DFT results

| Compound | Symmetry | System | Theory | Mean atomic volume [A^3/atom] | expt. |
|---|---|---|---|---|---|
| In₂CdLi₄GeTe₂S₆ | P2, #3 | - | r2SCAN meta-GGA | 24.2 | - |
| BaLaPt4 | F-43m | - | r2SCAN meta-GGA | 20.5 | - |
| Y2GaVO6 | P21/c | - | r2SCAN meta-GGA | 11.1 | - |
| Sn₃ZnAg₇GdTe₄Se₈ | P1, #1 | - | r2SCAN meta-GGA | 29.0 | - |
| Y₂TlCl₇ | P2₁/c, #14 | - | r²SCAN+rVV10 | 26.8 | - |
| MgSi4As18 | Pbam | - | r²SCAN+rVV10 | 25.8 | - |
| ordered Sr₀.₈Ca₀.₂O | P3m1, #156 | - | r2SCAN meta-GGA | 17.5 | - |
| AgAuSc2O4 | R-3m | - | r²SCAN+rVV10 | 13.6 | - |
| Sr2LuGaSe5 | Cmc21 | - | r2SCAN meta-GGA | 26.8 | - |
| Ru₈Ca₄SrBaSi₈ | P4mm, #99 | - | r2SCAN meta-GGA | 20.6 | - |
| Th₅La₂Na₂ | P3̄m1, #164 | - | r²SCAN+rVV10 | 33.3 | - |
| Mn2FeNiAl4 | C2/m | - | r2SCAN meta-GGA | 13.0 | - |
| In₄AsSe₃ | I4/mmm, #139 | - | r²SCAN+rVV10 | 24.0 | - |
| MgAl2O4 | R-3m | - | r2SCAN meta-GGA | 10.3 | MgAl2O4 (Fd-3m): volume = 9.87 Å³/atom (diffraction) |
| Ru₂LaGe₂ | I4/mmm, #139 | - | DFT (PBEsol) | 18.3 | - |
| Nb₄ErSe₈ | P6̄m2, #187 | - | r²SCAN+rVV10 | 22.9 | - |
| Ga₁₈PdLa₆Ca₅O₆S₃₆ | P1, #1 | - | HSE06 hybrid DFT | 22.1 | - |
| Ag15MgCd8AlGe7Se32 | P1 | - | HSEsol | 25.7 | - |
| ReO | P3̄m1, #164 | ISPIN = 1 | r2SCAN meta-GGA | 12.5 | - |
| AgCd2AlTe4 | I-4 | - | HSE06+D3 | 31.3 | - |
| ZrCaSr₃O₆ | R3̄c, #167 | - | r2SCAN meta-GGA | 15.3 | - |
| La₃SbTe₃ | P2₁3, #198 | - | DFT (PBEsol) | 30.9 | - |
| Ag₃F₂ | C2/m, #12 | - | r²SCAN+rVV10 | 15.7 | - |
| Ti₂FeMnO₆ | P1, #1 | - | r²SCAN+U | 10.8 | - |